DFT results

SnSb₂Te₄ [R-3m], two-dimensional (2D) nanosheet, thickness of 2 layers by LDA → calculated band gap 0.32 eV
Mo2S3Te [Cm], sheet, 1 layer by LDA (remark: doubtful) → ionization potential 6.22 eV
Na₂KCl₃ [Immm] by GGA-PBE → hole mass (harmonic mean over directions) 1.489 m_e
Zn₄NiCu₃ [I4/mmm] by LDA → formation energy -0.17 eV per atom
Ruddlesden–Popper Ti₂Sr₃O₇, Y substitutional on Sr (Y_Sr) (12-fold site), 1/6 substitution by GGA-PBE → substitution energy -0.07 eV
CaLaAlO4 [I4mm], (100) surface, 9.3 Å film by r²SCAN → mean distance to the nearest neighbour 2.020 Å, distance between the film's outermost nuclei 7.720 Å, shortest distance between two atoms 1.789 Å
ordered Hf₀.₂₅Zr₀.₇₅N [P-3m1], Ti substitutional on Zr (Ti_Zr) (site 1 of 3), doped with 5.56% titanium by GGA-PBEsol → lattice constant a 3.144 Å, lattice constant c 21.66 Å, mean distance from the doped site to its 6 nearest neighbours 2.222 Å, change in volume per atom -0.785 %
InAl₅P₂As₃Sb [Cm] by GGA-PBE (remark: doubtful) → mean electron effective mass 0.33 electron masses
ordered Ge₁.₅SnSi₀.₅N₄ [C2] by LDA → calculated band gap 1.48 eV
ordered CdS₀.₅Se₀.₅ [P3m1] by PET-OMAD-S (machine-learned potential) → volume 26.4 Å³ per atom
ordered SnSe₁.₂₅S₀.₇₅ [Cm], two-dimensional (2D) nanosheet, thickness of 2 layers by PET-MAD-S 1.6+D3(BJ) (machine-learned potential) → cleavage energy 0.31 J/m²
NiIrSi₂ [Pmc2₁], (0 1 0) slab, 17.9 Å thin film by AM05 → density of states within about 0.2 eV of the Fermi level 0.378 states/eV per atom
m-ZrO₂ by rigid-ion Morse (force field) → volume 11.8 Å³ per atom [expt.: volume = 11.74 Å³/atom (diffraction)]
ordered InSb₀.₇₅As₀.₂₅ [P-43m] by PET-OMat-S (machine-learned potential) → transverse speed of sound in a polycrystal 1.867 km/s, elastic Debye temperature 189.9 K
Hf₂CN [P-3m1], (10-10) slab, 11.0 Å thin film by GGA-PBE (remark: doubtful: it includes the strain energy of another functional's geometry) → surface energy 2.49 J/m²
TiSnS4 [P3m1], neutral O interstitial, 24-atom cell by LDA → calculated widest gap near the Fermi level 0.580 eV, calculated gap between filled and empty levels 0.580 eV
BiSbTe₃ [P2/m] by HSE06 → calculated smallest direct gap 0.353 eV
WGeSi, (001)-oriented slab, ~12 Å thick ({110} of the parent tetragonal lattice), outermost Ge replaced by Pt by GGA-PBEsol → work function 5.11 eV
ordered Ta₀.₅Nb₀.₅Co₃ [Fm-3m], Mo substitutional on Ta (Mo_Ta), 1/4 substitution by rev-vdW-DF2 (remark: doubtful: it includes the strain energy of another functional's geometry) → substitution energy 0.88 eV
Ca2ZrTiO6 [I4/m] by r²SCAN+D3(BJ) → formation energy -3.52 eV per atom
Al₂GaP₃ [P1], Zn substitutional on Al (Zn_Al) (site 2 of 4), 1/8 substitution by GGA-PBE → lattice constant a 3.871 Å, lattice constant b 6.414 Å, lattice constant c 10.25 Å, mean distance from the doped site to its 4 nearest neighbours 2.380 Å, change in volume per atom -0.284 %
Zr2Sn2S5Se3 [Cm] by r²SCAN → lattice constant a 13.00 Å, lattice constant b 7.580 Å, lattice constant c 7.398 Å
tetragonal CdCu₂GeSe₄, (1 0 0) slab, 11.5 Å thin film by GGA-PBE (remark: doubtful: it includes the strain energy of another functional's geometry) → surface energy 0.67 J/m²
Si₃C [P-1], O substitutional on C (O_C), 1/8 substitution by GGA-PBE → density of states within about 0.4 eV of the Fermi level 0.119 states/eV per atom
VWN2 [Imm2], (100) surface, 4.2 Å film by r²SCAN → density of states within about 0.2 eV of the Fermi level 0.854 states/eV per atom
ordered Hf₀.₅Ti₀.₅Te₅ [Amm2] by PBE+D3(BJ) → formation energy -0.37 eV per atom
SrTe₂O₆ [Cmcm] by r²SCAN → density 5.766 g/cm³, mean distance to the nearest neighbour 1.999 Å, lattice constant a 5.542 Å, lattice constant b 12.41 Å, lattice constant c 7.347 Å, mean distance from Sr to its 10 nearest neighbours 2.897 Å
ordered Ga₀.₇₅Al₀.₂₅As₀.₇₅Sb₀.₂₅ [Cm], (0 1 0) slab, 8.2 Å thin film by rSCAN → electron affinity 4.09 eV
Rb2Sn2Cl5Br [Cmmm] by SCAN → hole mass (harmonic mean over directions) 0.092 m_e
TiPtSi2 [Pmn21], Ge substituting for Si (site 1 of 2), 12.5% Ge by GGA-PBE → lattice constant a 3.583 Å, lattice constant b 5.535 Å, lattice constant c 6.328 Å, mean distance from the doped site to its 8 nearest neighbours 2.631 Å, change in volume per atom 1.027 %
KO3Cl phase II [R3m], (11-20) surface, 8.6 Å film by HSE06@PBE → electron affinity 0.79 eV
Fe [Fm-3m], (1 1 1) slab, 9.8 Å thin film by MEAM (force field) → surface energy 2.06 J/m² [expt.: Fe (Im-3m): mean surface energy = 1.95 J/m² (in ultra high vacuum or helium)]